Simulation summary

HISS predicts that W2OF8 [C2/m, no. 12] (+1.2% (001) biaxial strain) has a calculated band gap of 1.6 eV. HSE06 gives TeO3 [R-3c, no. 167] (+3% uniaxial deformation along [0001]) a calculated band gap of 2.6 eV. When unstrained TeO3 (VF3-type rhombohedral (phase I, beta-TeO3), R-3c) is measured, the band gap is 3.25 eV (powder). PBEsol0 gives KRbMg2Bi2 [P4mm, no. 99] a calculated band gap of 1.5 eV. HSE06 predicts that Tl2ZrCl4Br2 [C2/m, no. 12] has a calculated band gap of 4.1 eV. PBEsol gives InGaPSb [P3m1, no. 156] a calculated band gap of 0.0 eV. PBEsol+SOC gives Ca2Cu2SiGe [P-6m2, no. 187] a calculated band gap of 0.0 eV. HSE06 gives Ti3RePt2 [P4/mmm, no. 123] a calculated band gap of 0.0 eV. GW (G0W0 from r2SCAN) gives MgAl2Se4 [I-42m, no. 121] (-1.5% (001) biaxial strain) a calculated band gap of 3.8 eV.